Calculated properties

fcc Co / PBE / DOS near EF (about ±0.4 eV) 1.054 states/eV per atom / spin polarisation in the vicinity of the Fermi level -68.83 % / largest atomic spin magnetic moment 1.657 μB; vs measured: Co (cubic close-packed (fcc), nanocrystalline, Fm-3m): ordered moment 1.8 μB (film, 21.6 nm, for Co, 300 K, SQUID magnetometry)